Computed values

compound	symmetry	case	theory	result	measured
LuPt intermetallic	Pnma	-	DFT-r2SCAN	shear modulus μ 38 GPa; E-modulus 102 GPa	-
C15 Zn2Mg	Fd-3m	-	DFT-r2SCAN	shear modulus μ 47 GPa; E-modulus 117 GPa	Zn2Mg (P63/mmc): shear modulus 32.6 GPa (single crystal, Hill average of measured single-crystal elastic constants); Zn2Mg (hexagonal Laves, P63/mmc): Young's modulus 68.65 GPa (polycrystal)
rhombohedral Sb2Se3	-	-	Meep, on r2SCAN+D4 with the gap of HSE06	WGP extinction ratio at 193 nm 7.2 dB; optical transmission through the wire-grid polarizer (WGP) at 193 nm 21 %	-
AlCuSeS	Cc	-	r2SCAN+rVV10	magnetic moment 0.00 μ_B/atom	-
titanium tin oxide (TiSn2O6)	P42/mnm	temperature: 300, mass of: Sn, mass: 178.5	Boltzmann equation in r2SCAN, with Sn's mass set to 178.5	Tr(κ_ph)/3 at T = 300 K from the phonon Boltzmann equation at the r2SCAN level, with one atomic species assigned a different mass 17.51 W/mK; lattice thermal conductivity along the most conductive direction at 300 K (BTE, r2SCAN, atomic mass of one element changed) 19.09 W/mK; lattice thermal conductivity along the least conductive direction at 300 K (BTE, r2SCAN, one element's atomic mass modified) 16.72 W/mK; κ_lat anisotropy ratio (max/min) at 300 K from the r2SCAN phonon BTE with mass substitution on a single element 1.14; mean phonon thermal conductivity of the isotopically pure crystal at 300 K from the Boltzmann transport equation in r2SCAN, with the mass of one element altered 18.08 W/mK; mean relative phonon linewidth at 300 K (BTE, r2SCAN, one element's mass changed) 1.50 %	-
titanium boride (TiB)	Pnma	-	r2SCAN, with independent particles	film extinction coefficient at 365 nm 2.41; film n at 365 nm 2.92	-
Mg2CdZn2Te5	C2	temperature: 300	r2SCAN+rVV10	κ_ph ∥ c (300 K, BTE, r2SCAN) 6.37 W/mK	-
SrUO8Se2	P-1	-	DD-r2SCANH with spin-orbit coupling	smallest vertical gap relative to the band gap E_g, both from DD-r2SCANH 0.01 eV	-
ferroelectric LiNbO3	R3c	temperature: 300	Boltzmann equation in the hybrid HSE06	mean phonon thermal conductivity at 300 K from Boltzmann transport with the HSE06 hybrid functional 4.03 W/mK; lowest principal lattice thermal conductivity (LTC) at 300 K from an HSE06 phonon BTE calculation 3.57 W/mK; ratio of κ_L along the most conductive direction to that along the least conductive at 300 K (Boltzmann transport, HSE06) 1.39; phonon ⟨Γ/ω⟩ at 300 K (HSE06, BTE) 3.51 %; relative weight of the Wigner coherence term in κ_lat at 300 K (BTE with the HSE06 hybrid functional) 12.15 %	thermal conductivity 4.2 W/(m K) (trigonal, 298 K)
α-AlAsO4	-	-	r2SCAN+rVV10	κ_L along a at 300 K (BTE, r2SCAN) 4.05 W/mK; r2SCAN lattice thermal conductivity κ_L in the b direction at 300 K from the phonon Boltzmann equation 4.05 W/mK; κ_ph ∥ c (300 K, BTE, r2SCAN) 8.06 W/mK; phonon mean free path at 50% cumulative lattice thermal conductivity at 300 K (BTE, r2SCAN) 35.4 nm; κ_L (avg., isotopically pure, 300 K, r2SCAN-BTE) 5.38 W/mK; 4-phonon to total scattering rate ratio for heat-carrying modes (phonon BTE, r2SCAN, 300 K) 23.5 %	-
HoPdGa intermetallic	Pnma	-	DFT-r2SCAN	average volume per atom 19.2 Å3/atom	-
SrIrIn4 intermetallic	Pmma	(001) surface	DFT-r2SCAN	E_vac − E_F 3.13 eV	-
magnesium zirconium oxide (MgZrO3)	R3c	-	Boltzmann equation in r2SCAN	fraction of the phonon thermal conductivity carried by interband tunneling at 300 K (r2SCAN BTE) 4.00 %; κ_L,max/κ_L,min at 300 K (r2SCAN, BTE) 1.10; 300 K lattice thermal conductivity (LTC) in the lowest-κ direction from r2SCAN Boltzmann transport calculations 10.27 W/mK; average frequency-normalised phonon linewidth at 300 K (Boltzmann transport, r2SCAN) 1.50 %; κ_l,avg (300 K, phonon BTE, r2SCAN) 10.60 W/mK	-
chromium titanium vanadium selenide (CrTiVSe4)	Cm	-	DFT-r2SCAN	magnetic moment 0.00 μ_B/atom	-
actinium bismuth oxide (AcBiO3)	P21/c	-	r2SCANh	calculated minimum direct band gap 3.04 eV; calculated fundamental gap including spin–orbit effects 2.74 eV; ρ 9.28 g cm⁻³; energy above the convex hull of competing phases 54 meV per atom	-
MgPd8 intermetallic	I4/mmm	-	DFT-r2SCAN	ρ 10.78 g cm⁻³; energy above the convex hull of competing phases 4 meV per atom; cohesive energy per atom 4.06 eV per atom; density of states at the Fermi energy 1.35 per eV per atom	-